First-principles data

1. 180° domain wall on the (11-20) plane in wurtzite Al<sub>0.500</sub>Ga<sub>0.500</sub>N, armchair IDB, one randomly generated alloy supercell, N = 240 sites: r2SCAN+rVV10 single-domain lattice constant a 3.138 Å, unit-cell edge c of a single domain 5.083 Å
2. wurtzite ZnO with 25% Mg on the cation sublattice, unstressed, disorder represented by a single Zn<sub>36</sub>Mg<sub>12</sub>O<sub>48</sub> quasirandom cell: LDA (remark: not checked against measurements) a-axis lattice constant 3.200 Å, cell length c 5.129 Å
3. wurtzite AlN with Lu on 16.7% of the cation sites, (0001) film at +3% biaxial strain, one quasi-random Al40Lu8N48 cell: LDA (remark: not checked against measurements) a-axis lattice constant 3.284 Å, cell length c 4.855 Å
4. ZrO<sub>2</sub> in the polar orthorhombic Pca2_1 structure with La replacing 6.25% and Ge replacing 3.12% of the cations, charge-balanced by vacancies on 1.56% of the O sites, unstressed, disorder represented by a single Zr<sub>29</sub>La<sub>2</sub>GeO<sub>63</sub> quasirandom cell: r²SCAN (remark: not checked against measurements) a-axis lattice constant 5.300 Å, unit-cell dimension along the b axis 5.116 Å, cell length c 5.146 Å
5. halite-type AlN with chromium replacing 41.7% of the host cations, unstressed, disorder represented by a single Al<sub>28</sub>Cr<sub>20</sub>N<sub>48</sub> quasirandom cell: r2SCAN+rVV10 (remark: not checked against measurements; an electronic state is unsure) a-axis lattice constant 4.098 Å
6. anatase cell of 8 TiO<sub>2</sub> units with 4 of its titanium atoms replaced by germanium, single SQS, zero stress, space group P2221, ideal anatase axes with a ≤ b: LDA (remark: not checked against measurements) a-axis lattice constant 3.696 Å, length of lattice vector b 3.696 Å, unit-cell dimension c 9.403 Å, volume per f.u. 32.11 Å³
7. Zn and Hf co-doped wurtzite GaN (8.33% and 8.33% of cation sites, respectively), (0001) film, ε<sub>xx</sub> = ε<sub>yy</sub> = -2%, single SQS cell (Ga<sub>40</sub>Zn<sub>4</sub>Hf<sub>4</sub>N<sub>48</sub>): r2SCAN+rVV10 (remark: not checked against measurements) a-axis lattice constant 3.156 Å, cell length c 5.258 Å
8. CaCu5-type YCu5 in P6/mmm: r²SCAN cell parameter a 4.994 Å, cell length c 4.037 Å; vs measured: a = 5.005, c = 4.097 Å (diffraction)
9. rutile TiO2 with 4 interstitial H and 1 Ti vacancy in 8 formula units, lowest arrangement found, stress-free, space group P1, the ideal rutile cell's axes a ≤ b: r2SCAN+rVV10 (remark: not checked against measurements) a-axis lattice constant 4.618 Å, length of lattice vector b 4.656 Å, unit-cell dimension c 2.949 Å, volume per f.u. 31.70 Å³, maximum absolute deviation of the lattice angles α, β, γ from 90° 1.1 °
10. wurtzite GaN with 33.3% Lu on the cation sublattice, (0001) film, ε<sub>xx</sub> = ε<sub>yy</sub> = -3%, single SQS cell (Ga<sub>32</sub>Lu<sub>16</sub>N<sub>48</sub>): r²SCAN (remark: not checked against measurements) a-axis lattice constant 3.264 Å, cell length c 5.438 Å
11. cation-deficient rocksalt Al<sub>0.75</sub>Sc<sub>0.25</sub>N with 6.25% Ge and 2.08% compensating vacancies on the cation sublattice, unstressed, disorder represented by a single Al<sub>32</sub>Sc<sub>12</sub>Ge<sub>3</sub>N<sub>48</sub> quasirandom cell: LDA (remark: not checked against measurements) a-axis lattice constant 4.145 Å
12. Ti<sub>2</sub>Cu in I4/mmm: GGA-PBEsol cell parameter a 2.898 Å, cell length c 10.601 Å; vs measured: a = 2.944, c = 10.786 Å
13. h-BN-like GaN with 6.25% B substitution on the cation sublattice, layers constrained to be planar, unstressed, disorder represented by a single Ga<sub>45</sub>B<sub>3</sub>N<sub>48</sub> quasirandom cell: r²SCAN (remark: not checked against measurements) a-axis lattice constant 3.227 Å, cell length c 4.967 Å
14. Zn and Ge co-doped wurtzite AlN (16.7% and 16.7% of cation sites, respectively), unstressed, disorder represented by a single Al<sub>32</sub>Zn<sub>8</sub>Ge<sub>8</sub>N<sub>48</sub> quasirandom cell: r²SCAN (remark: not checked against measurements) a-axis lattice constant 3.134 Å, cell length c 5.066 Å
15. B3-type GaN with cation-site occupancies of 4.17% Zn and 4.17% Zr, unstressed, disorder represented by a single Ga<sub>44</sub>Zn<sub>2</sub>Zr<sub>2</sub>N<sub>48</sub> quasirandom cell: LDA (remark: not checked against measurements) a-axis lattice constant 4.480 Å
16. polar orthorhombic (Pca21) HfO2 with Gd on 12.5% of the cation sites and compensating vacancies on 3.12% of the O sites, (111) film at -2% biaxial strain, one quasi-random Hf28Gd4O62 cell: r2SCAN+rVV10 (remark: not checked against measurements) a-axis lattice constant 5.208 Å, unit-cell dimension along the b axis 5.038 Å, cell length c 5.103 Å
17. Zn and Zr co-doped wurtzite AlN (16.7% and 16.7% of cation sites, respectively), (0001) film, ε<sub>xx</sub> = ε<sub>yy</sub> = -1%, single SQS cell (Al<sub>32</sub>Zn<sub>8</sub>Zr<sub>8</sub>N<sub>48</sub>): LDA (remark: not checked against measurements) a-axis lattice constant 3.168 Å, cell length c 5.060 Å
18. h-BN-like AlN with 50% Y substitution on the cation sublattice, layers constrained to be planar, unstressed, disorder represented by a single Al<sub>24</sub>Y<sub>24</sub>N<sub>48</sub> quasirandom cell: r²SCAN (remark: not checked against measurements) a-axis lattice constant 3.646 Å, cell length c 4.711 Å
19. cation-deficient rocksalt Zn<sub>0.67</sub>Mg<sub>0.33</sub>O with 2.08% Ti and 2.08% compensating vacancies on the cation sublattice, unstressed, disorder represented by a single Zn<sub>30</sub>Mg<sub>16</sub>TiO<sub>48</sub> quasirandom cell: LDA (remark: not checked against measurements) a-axis lattice constant 4.195 Å
20. layered hexagonal Al<sub>0.67</sub>Sc<sub>0.33</sub>N with Ti donors on 12.5% of the cation sublattice and compensating metal-site vacancies on 4.17% of it, flat layers imposed, unstressed, disorder represented by a single Al<sub>24</sub>Sc<sub>16</sub>Ti<sub>6</sub>N<sub>48</sub> quasirandom cell: GGA-PBEsol (remark: not checked against measurements) a-axis lattice constant 3.469 Å, cell length c 4.270 Å
21. halite-type Ga<sub>0.75</sub>Sc<sub>0.25</sub>N with boron replacing 8.33% of the host cations, unstressed, disorder represented by a single Ga<sub>32</sub>Sc<sub>12</sub>B<sub>4</sub>N<sub>48</sub> quasirandom cell: LDA (remark: not checked against measurements) a-axis lattice constant 4.307 Å
22. polar o-phase ZrO<sub>2</sub> with Ce replacing 6.25% of the cations plane by plane, in adjacent cation planes normal to its b axis, fully relaxed Zr<sub>30</sub>Ce<sub>2</sub>O<sub>64</sub> supercell: r²SCAN a-axis lattice constant 5.305 Å, unit-cell dimension along the b axis 5.099 Å, cell length c 5.123 Å
23. polar Pca2₁ phase of HfO<sub>2</sub> with 12.5 cat.% Dy and compensating vacancies on 3.12% of O sites, unstressed, disorder represented by a single Hf<sub>28</sub>Dy<sub>4</sub>O<sub>62</sub> quasirandom cell: HSE06 (remark: not checked against measurements) a-axis lattice constant 5.264 Å, unit-cell dimension along the b axis 5.076 Å, cell length c 5.128 Å
24. rutile TiO<sub>2</sub>/SiO<sub>2</sub> (100) superlattice, layer thicknesses of 1 and 3 cation planes, stress-free P2/m structure, axes labeled as in ideal rutile: r2SCAN+rVV10 (remark: not checked against measurements) a-axis lattice constant 4.316 Å, length of lattice vector b 4.276 Å, unit-cell dimension c 2.727 Å, volume per f.u. 25.16 Å³, maximum absolute deviation of the lattice angles α, β, γ from 90° 0.1 °
25. anatase-phase TiO<sub>2</sub> with 2 B substituted for Ti and 1 O atom removed in a cell of 16 formula units, most stable of the configurations tested, unstressed P-1 structure, axes as in ideal anatase with a ≤ b: LDA (remark: not checked against measurements) a-axis lattice constant 3.732 Å, length of lattice vector b 3.763 Å, unit-cell dimension c 9.555 Å, volume per f.u. 33.54 Å³, maximum absolute deviation of the lattice angles α, β, γ from 90° 0.9 °
26. polar Pca2₁ phase of HfO<sub>2</sub> with 3.12 cat.% Ca and compensating vacancies on 1.56% of O sites, (001) film, ε<sub>xx</sub> = ε<sub>yy</sub> = -3%, single SQS cell (Hf<sub>31</sub>CaO<sub>63</sub>): GGA-PBEsol (remark: not checked against measurements) a-axis lattice constant 5.075 Å, unit-cell dimension along the b axis 4.870 Å, cell length c 5.170 Å
27. L12 LaPd3 in Pm-3m: r²SCAN cell parameter a 4.202 Å; vs measured: a = 4.233 Å (ordered Cu3Au type)
28. coherent, periodic multilayer of rock-salt-type MgO and BeO with layers parallel to (001), 4 and 2 cation planes in turn, stress-free, space group Pmn21, pseudocubic axes a ≤ b: GGA-PBEsol (remark: not checked against measurements; the rock-salt cell is probably only metastable) a-axis lattice constant 4.266 Å, length of lattice vector b 4.266 Å, unit-cell dimension c 3.789 Å, volume per f.u. 17.22 Å³, maximum absolute deviation of the lattice angles α, β, γ from 90° 2.1 °
29. Mg and Ta co-doped wurtzite GaN (16.7% and 8.33% of cation sites, respectively), unstressed, disorder represented by a single Ga<sub>36</sub>Mg<sub>8</sub>Ta<sub>4</sub>N<sub>48</sub> quasirandom cell: HSE06 (remark: not checked against measurements) a-axis lattice constant 3.240 Å, cell length c 5.209 Å
30. polar orthorhombic (Pca21) HfO2 with Cd on 9.38% of the cation sites and compensating vacancies on 4.69% of the O sites, stress-free, one quasi-random Hf29Cd3O61 cell: GGA-PBEsol (remark: not checked against measurements) a-axis lattice constant 5.209 Å, unit-cell dimension along the b axis 5.041 Å, cell length c 5.078 Å
31. wurtzite GaN with Sc on 41.7% of the cation sites, with the dopants filling adjacent basal planes in turn, stress-free, Ga28Sc20N48 cell: r2SCAN+rVV10 a-axis lattice constant 3.307 Å, cell length c 5.296 Å
32. halite-type Al<sub>0.83</sub>Sc<sub>0.17</sub>N with yttrium replacing 4.17% of the host cations, unstressed, disorder represented by a single Al<sub>38</sub>Sc<sub>8</sub>Y<sub>2</sub>N<sub>48</sub> quasirandom cell: LDA (remark: not checked against measurements) a-axis lattice constant 4.143 Å